DFT results

1. Sc2Ru3Ga2 intermetallic (space group C2/m): r²SCAN volume 15.6 Å³/atom
2. K5Ni3N3 (space group P-62m): r²SCAN volume 21.7 Å³/atom
3. barium bismuth nitride (Ba3BiN2) (space group Cmcm): r2SCAN+rVV10 volume 30.5 Å³/atom
4. CGe3Te4Y8 (space group R-3m): r2SCAN+rVV10 volume 26.1 Å³/atom
5. KCdB3O6 (space group C2/c): r²SCAN volume 13.0 Å³/atom; vs lab value: volume 12.95 Å³/atom (298 K, diffraction)
6. ZnInSb (space group Pnma): r2SCAN+rVV10 volume 24.5 Å³/atom
7. potassium silver titanium selenide (KAgTiSe3) (space group P21/m): r2SCAN+rVV10 volume 23.8 Å³/atom
8. NbPd9Ag2 intermetallic (space group P4/mmm): r²SCAN volume 15.4 Å³/atom
9. Pu4ZrO10 (space group R-3m): r2SCAN+U volume 12.8 Å³/atom
10. scandium magnesium antimonide (ScMgSb) (space group P4/nmm): r²SCAN volume 23.9 Å³/atom
11. PdPt2Al2 intermetallic (space group P4/mbm): r²SCAN volume 14.9 Å³/atom
12. terbium copper germanide (TbCuGe) (space group P63mc): r²SCAN volume 19.1 Å³/atom
13. cesium lithium magnesium sulfide (CsLiMgS2) (space group C2/m): r2SCAN+rVV10 volume 24.7 Å³/atom
14. VMo15 (space group Cmmm): r²SCAN volume 15.5 Å³/atom
15. barium yttrium silver selenide (Ba2YAg5Se6) (space group C2/m): r2SCAN+rVV10 volume 25.3 Å³/atom
16. copper cobalt manganese oxide (CuCoMnO4) (space group P4122): r2SCAN+U volume 9.8 Å³/atom